First-principles data

| Compound | Symmetry | Theory | Remark | Result | experiment |
|---|---|---|---|---|---|
| CuGd2RbSe4 | Cmcm | HSE | - | computed minimum direct energy gap 1.87 eV | - |
| Mg4Sc3S8 | C2/m | r²SCAN | - | average Bader charge of Mg 1.71 e; average Bader charge of Sc 1.81 e; average Bader charge of S -1.53 e | - |
| Y3Ca2S6 | C2/m | r²SCAN | - | density of electronic states at εF 0.24 per eV per atom | - |
| Cd5O6H2 | P-3m1 | r²SCAN+rVV10 | - | Cd 4d orbital occupancy per atom 9.9; VBM-referenced center of mass of the occupied Cd 4d partial DOS -6.65 eV; O 2p orbital occupancy per atom 5.3; VBM-referenced center of mass of the occupied O 2p partial DOS -2.55 eV; H 1s orbital occupancy per atom 0.3; VBM-referenced center of mass of the occupied H 1s partial DOS -6.47 eV | - |
| SnHf2C | R-3m | r²SCAN | - | ε″ (interband, 0.5 eV) 38; ε″ (interband, 0.75 eV) 32; ε″ (interband, 1 eV) 26; ε″ (interband, 1.25 eV) 16; ε″ (interband, 1.5 eV) 15; ε″ (interband, 2 eV) 14 | - |
| GdPoAt | Pmmn | r²SCAN+rVV10 | - | effective mass of electrons 1.20 m_0 | - |
| GaCaSb | Cmcm | r²SCAN+rVV10 | - | ε″ (interband, 0.5 eV) 5.4; ε″ (interband, 0.75 eV) 3.4; ε″ (interband, 1 eV) 3.5; ε″ (interband, 1.25 eV) 3.9; ε″ (interband, 1.5 eV) 4.5; ε″ (interband, 2 eV) 7.8 | - |
| AgPt3Sr2Si4 | P-4m2 | r²SCAN | - | computed energy band gap 0.0 eV | - |
| AuFrH2 | R-3m | r²SCAN+rVV10 | - | in-plane (ab) electron effective mass 0.39 m_0; electron effective mass along c 0.35 m_0 | - |
| Cs2NbSeBr5 | I4mm | r²SCAN+rVV10 | - | mh (∥ ab) 2.5 m_0; mh* (∥ c) 0.96 m_0 | - |
| IrAgNaF6 | P-31c | r²SCAN | - | energy above hull (E_hull) 11 meV atom⁻¹; cohesive energy 3.72 eV/atom; mass per unit volume 5.50 g/cm³; E_form (SOC) -1.933 eV/atom | - |
| Sn2In | C2/m | r²SCAN | - | volume per atom 27 Å³/atom | - |
| MgCaBr4 | C2/m | r²SCAN+rVV10 | - | average Bader charge of Ca 1.55 e; average Bader charge of Mg 1.72 e; average Bader charge of Br -0.82 e | - |
| Ni4Zr3Y2 | P21/c | r²SCAN | - | mean Y Bader volume 16.5 Å^3; mean Zr Bader volume 16.4 Å^3; mean Ni Bader volume 22.2 Å^3 | - |
| V5Nb5Ge6 | Amm2 | r²SCAN | - | N_4d(EF) of Nb in states/(eV·Nb atom) 0.71; N_3d(EF) of V in states/(eV·V atom) 0.85; N_4s(EF) of Ge in states/(eV·Ge atom) 0.010; N_4p(EF) of Ge in states/(eV·Ge atom) 0.067 | - |
| Pd8Co | I4/mmm | r²SCAN | - | mean Co Bader volume 10.9 Å^3; mean Pd Bader volume 15.1 Å^3 | - |
| Sc8Ge3SbTe4 | R-3m | r²SCAN | - | N_3d(EF) of Sc in states/(eV·Sc atom) 0.33; N_4s(EF) of Ge in states/(eV·Ge atom) 0.001; N_4p(EF) of Ge in states/(eV·Ge atom) 0.060; N_5s(EF) of Sb in states/(eV·Sb atom) 0.001; N_5p(EF) of Sb in states/(eV·Sb atom) 0.048; N_5s(EF) of Te in states/(eV·Te atom) 0.001 | - |
| Ag2CaSiSe4 | I222 | r²SCAN+rVV10 | - | effective mass of electrons 0.23 m_0 | - |
| Hf2ScSb | Cmcm | r²SCAN | metallic, and in good metals electrons carry most of the heat | Pugh's ratio B/G 1.86; longitudinal sound velocity 4.12 km s⁻¹; transverse speed of sound 2.30 km s⁻¹; average acoustic velocity 2.56 km s⁻¹; Debye temperature 269 K; minimal lattice thermal conductivity (k_min) 0.60 W/m-K | - |
| SiO2 | I-42d | GW (G₀W₀@r²SCAN) | - | computed minimum direct energy gap 9.80 eV; renormalisation factor Z at the valence-band maximum 0.82; Z factor at the conduction band edge 0.89 | SiO2 (P42/mnm): optical gap 8.75 eV (single crystal, 290 K, optical absorption threshold) |
| benitoite (TiBaSi3O9) | - | r²SCAN + spin-orbit coupling | - | valence-band spin splitting 6 meV; conduction-electron spin splitting 0.00 meV | - |
| Pt9Cr2Hf | P4/mmm | r²SCAN | - | resistivity–mean free path product along the worst axis 16.8 ×10⁻¹⁶ Ω m²; charge-current spin polarization Pj 3 % | - |
| Sc5HfRh6 | Cmmm | r²SCAN | - | average Bader charge of Sc 1.58 e; average Bader charge of Hf 1.63 e; average Bader charge of Rh -1.59 e | - |
| AlCu2TeSe2 | Cmc21 | r²SCAN | - | average Bader charge of Cu 0.43 e; average Bader charge of Al 2.08 e; average Bader charge of Te -1.02 e; average Bader charge of Se -0.96 e | - |